| formula | space group | system | theory | remark | result | experimental value |
|---|---|---|---|---|---|---|
| Al3PAs2 | I-4m2 | As_Al^0 center (next to 4 As), calculated in a cell of 54 atoms | HSE06@PBE | - | calculated largest spacing between adjacent energy levels near the Fermi level 0.576 eV; calculated energy gap between occupied and unoccupied states 0.444 eV | - |
| ZrHf3N4 | Pm-3m | C_N center (next to 6 Hf), 25% C substitution | GGA-PBE | doubtful | density of states within about 0.4 eV of the Fermi energy 0.273 states/eV per atom | - |
| In2PAs | R3m | - | PBEsol0 | - | calculated largest spacing between adjacent energy levels near the Fermi level 1.171 eV; calculated energy gap between occupied and unoccupied states 1.171 eV | - |
| Al3GaN4 | Pmc21 | V_N^0 center (site 1 of 4), calculated in a cell of 32 atoms | GGA-PBE | doubtful | total spin magnetic moment of the cell 0.431 Bohr magnetons; largest on-site spin moment 0.058 Bohr magnetons | - |
| GeBi2Te4 | R3m | - | DFT-LDA | - | average volume per atom 31.0 Å^3/atom | GeBi2Te4 (R-3m): volume 29.61 Å³/atom (diffraction) |
| MgSnP2 | I-42d | - | GGA-PBE | - | E_form -0.33 eV atom⁻¹ | - |
| RhMn | - | (110)-oriented film, thickness: approx. 8 Å | GGA-PBE | - | E_vac − EF 4.57 eV | - |
| Cu2CoSnS4 | I-42m | Fe substituting for Co, 1 in 4 | WC | - | total spin magnetic moment of the cell 0.989 Bohr magnetons; largest on-site spin moment 3.155 Bohr magnetons | - |
| Ca3BN3 | P4/mmm | (110) surface, 7.6 Å film | GGA-PBE | - | valence band maximum below the vacuum level 2.92 eV | - |
| A-type yttrium(III) oxide(0001) slab | P-3m1 | t_film = 5.9 Å | MACE-MPA-0 (machine-learned potential) | - | surface energy 0.74 J/m^2 | Y2O3 (cubic, Ia-3): mean surface energy 1.66 J/m² (surface enthalpy) |
| WMoS4 | P-6m2 | Nb substituting for W, 1 in 4 | DFT-LDA | doubtful: it includes the strain energy of another functional's geometry | substitution energy -0.77 eV | - |
| CrZrTi3N5 | Cm | - | WC | doubtful: the k-mesh, or the interpolation on it, may be too coarse | density of states within about 0.4 eV of the Fermi energy 0.461 states/eV per atom | - |
| In3P2As | P3m1 | (11-20) surface, 4.2 Å film | GGA-PBEsol | - | EA 3.52 eV | - |
| Sn2GeSi | R3m | - | GGA-PBEsol | - | E_form 0.17 eV atom⁻¹ | - |
| 3R-molybdenum(IV) sulfide | R3m | ultrathin sheet, 1L | DFT-LDA | - | cleavage energy 0.21 J/m^2 | - |
| TiHfCN | P4/mmm | neutral Ti vacancy, 32-atom cell | GGA-PBEsol | - | average outward displacement of the defect's nearest neighbors 0.146 Å; displacement d_max of the most displaced host atom 0.155 Å | - |
| H2Al2SO3 | - | neutral Al vacancy (4-fold site) in a sheet, 32-atom cell | GGA-PBEsol | - | total spin magnetic moment of the cell 1 Bohr magnetons; largest on-site spin moment 0.072 Bohr magnetons | - |
| TaTiN2(10-10) slab | P-3m1 | t_film = 12.7 Å | GGA-PBE | - | density of states within about 0.2 eV of the Fermi energy 0.598 states/eV per atom | - |
| TeSe | P4/mmm | - | GGA-PBEsol | - | density of states within about 0.4 eV of the Fermi energy 0.606 states/eV per atom | - |
| La5Bi3 | P63/mcm | neutral La interstitial, 32-atom cell | r²SCAN+D4 | - | density of states within about 0.4 eV of the Fermi energy 0.937 states/eV per atom | - |
| ThCr2Si2-type Co2SrP2(101) slab | - | t_film = 3.5 Å | GGA-PBE | doubtful: it includes the strain energy of another functional's geometry | surface energy 1.18 J/m^2 | - |
| Au4PbGe | I-4m2 | - | r2SCAN meta-GGA | - | excess enthalpy over a mechanical mixture of Fd-3m Au2Pb and Fd-3m Au2Ge -6.684 meV atom⁻¹ | - |
| Mo2S2SeTe | Cm | - | PBE+D3(BJ) | doubtful | electron band mass 0.57 mₑ | - |
| HfSSe | P21/m | ultrathin sheet, 1L | rSCAN | - | valence band maximum below the vacuum level 6.22 eV | - |